Simulation summary

## Hf2FeN [P6_3/mmc]
DFT-PBEsol results
bulk modulus: 188 GPa

## CsMg3CdAs3 [Pmm2]
DFT-PBEsol results
remark: doubtful
static permittivity: 15.7

## C17H15NO4 [P1]
r²SCAN+D3(BJ)-ATM results
volume: 9.4 Å³ per atom
expt.: volume = 10.02 Å³/atom (293 K, diffraction)

## ordered Sc2P0.5As0.5Bi [P2/m]
MACE-MPA-0 (machine-learned potential) results
energy of formation: -1.04 eV per atom

## ScPS4 [P-1], (001) in-plane biaxial strain of -1.5%
HSE06+D3(BJ) results
calculated smallest direct gap: 2.898 eV

## C13H16Ru [P-1]
vdW-DF3-opt2 results
remark: doubtful: the cell isn't fully relaxed
volume: 8.1 Å³ per atom
expt.: volume = 8.54 Å³/atom (100 K, diffraction)

## Mg3Al [I4/mmm]
DFT (r2SCAN) results
energy of formation: 0.02 eV per atom

## SnIn4Se7 [P-3m1]
DFT (LDA) results
energy of formation: -0.48 eV per atom